| crystal | symmetry | system | theory | remark | result | lab value |
|---|---|---|---|---|---|---|
| AuAgY2Ca2Te6 | Amm2, No. 38 | -2% biaxial strain in the (001) plane | HSE06 | - | calculated energy gap 1.18 eV | - |
| Nb2Fe3Sn2 | R3m | - | LDA | - | E_form -0.27 eV atom⁻¹ | - |
| ordered Sc0.75Ga0.25N | I4/mmm, No. 139 | - | PBEsol | without LO-TO splitting | top zone-centre optical mode 557 cm⁻¹ | - |
| AlAsSiO | P4/nmm, No. 129 | - | PBEsol | - | E_form -0.97 eV atom⁻¹ | - |
| ordered Al0.25In0.25Ga0.5Sb0.75As0.25 | Cm, No. 8 | - | HSE06 | - | E_form -0.29 eV atom⁻¹ | - |
| nickel monoboride (NiB) | Cmcm, No. 63 | - | PBEsol | - | V/N 7.8 Å³ per atom | volume 8.02 Å³/atom (diffraction) |
| Cu2AgBr4 | I-4, No. 82 | - | GFN1-xTB (tight binding) | - | K_0 13 GPa | - |
| ReSSe | C2/m, No. 12 | - | r2SCAN+rVV10 | - | E_form -0.20 eV atom⁻¹ | - |
| Co5Mg | P-62m, No. 189 | on the lattice of MgRh5 | HSEsol | doubtful: a control may not isolate what it is meant to, or may not be quite as described | largest local spin magnetic moment μ_spin 2.179 μB | - |
| AlScCl6 | C2, No. 5 | - | vdW-DF-cx | - | V/N 24.2 Å³ per atom | - |
| L12 Pt3V | - | -2% uniaxial strain along [111] | PET-OMat-S (machine-learned potential) | - | frequency of the lowest Γ-point optical mode (negative values denote imaginary frequencies) 103.9 cm⁻¹ | - |
| InSbS3 | Cmc21 | - | r2SCAN+D3(BJ) | - | E_form -0.56 eV atom⁻¹ | - |
| BiLuO3 | R-3, No. 148 | at 8 GPa | HSE06 | - | calculated direct band gap 3.627 eV | - |
| ZrYB4 | P6/mmm, No. 191 | - | PBEsol | doubtful: two programs disagree under PBEsol | c-axis electron-phonon resistivity at 300 K 10.72 uOhm cm | - |
| Pt5InGe | P4/mmm | - | r2SCAN | - | density of states N(E) averaged over approximately E_F ± 0.2 eV 0.418 states/eV per atom | - |
| RhNaS2 | R-3m, No. 166 | - | TASK | - | calculated direct band gap 1.550 eV | - |